Within rSCAN, lead tin telluride (PbSn4Te5) (space group No. 139) (ε_[100] = +2%, uniaxial) is found to have a volume of 33.2 Å³ per atom.

copper tantalum sulfide (CuTaS3) (space group No. 62) (-1% (001) biaxial strain) was studied in DFT (PBEsol) (remark: doubtful: the gap is so narrow that the bands may be inverted), where its electron effective mass equals 0.70 electron masses.

AlVAs2I2 (space group Cm) was studied in PBE+D3(BJ), where its formation energy equals -0.27 eV per atom.

An isolated sheet of ordered VS0.5Se1.5 was studied in PW91, where its largest spin moment on one atom equals 0.745 μB.

ordered Sn0.2Si0.8C (space group No. 44) (+0.5% (001) biaxial strain) was studied in MACE-MPA-0 (machine-learned potential), where its volume equals 11.6 Å³ per atom.

Within DFT (r2SCAN), BiIn2Al2As2Sb (space group No. 25) (ε_[010] = -1%, uniaxial) is found to have an energy relative to the unstrained cell of 0.751 meV/atom and a uniaxial stress, positive in tension of -0.803 GPa.

Within DFT (PBEsol), Al2NP (space group No. 156) (ε_[1-100] = +2.4%, uniaxial) (remark: doubtful: the k-mesh, or the interpolation on it, may be too coarse; without LO-TO splitting) is found to have a highest zone-center phonon of 643 cm⁻¹.

Within revPBE, platinum titanium silicide (Pt6TiSi2) (space group No. 174) (9 GPa) is found to have a density of states within about 0.2 eV of the Fermi level of 0.222 states/eV per atom.

Within EAM (force field), hcp Ta is found to have an energy relative to the P42/mnm structure of 100.7 meV/atom.

body-centered cubic Ni was studied in EAM (force field), where its volume equals 10.6 Å³ per atom. In the lab, Ni (Fm-3m) shows a volume of 10.94 Å³/atom (diffraction).

Within DFT (PBE), Ba3P2As4I4 (space group No. 156) is found to have a density of states within about 0.4 eV of the Fermi level of 0.642 states/eV per atom.

ordered Cd1.5Mg0.5SnO4 (space group No. 6) was studied in DFT (PBEsol) (remark: doubtful), where its hole mass (harmonic mean over directions) equals 2.845 m_e.

MnFe2Co3 intermetallic (space group No. 123) was studied in DFT (PBE), where its density equals 8.700 g/cm³, its mean distance to the nearest neighbour equals 2.464 Å, its lattice constant a equals 2.487 Å, its lattice constant c equals 10.60 Å and its mean distance from the Co site to its 12 nearest neighbours equals 2.491 Å.

bismuth telluride (Bi8Te9) (space group No. 166) was studied in PBE+D3(BJ), where its volume equals 33.7 Å³ per atom. Experiment gives it a volume of 34.02 Å³/atom (diffraction).

Within DFT (PBEsol), tetragonal PbTiO3 (space group P4mm) is found to have an elastic constant C44 of 56.53 GPa, a Poisson's ratio (Hill average) of 0.259, a longitudinal speed of sound in a polycrystal of 4.236 km/s, a transverse speed of sound in a polycrystal of 2.417 km/s and an elastic Debye temperature of 343.8 K. When it is measured, the C44 is 65 GPa (single crystal, Brillouin scattering), the Poisson's ratio is 0.2 (tetragonal perovskite) and the Debye temperature is 337 K (polycrystal, calorimetric, specific heat).

yttrium indium nitride (YInN2) (space group No. 129) was studied in DFT (PBE), where its volume equals 14.0 Å³ per atom.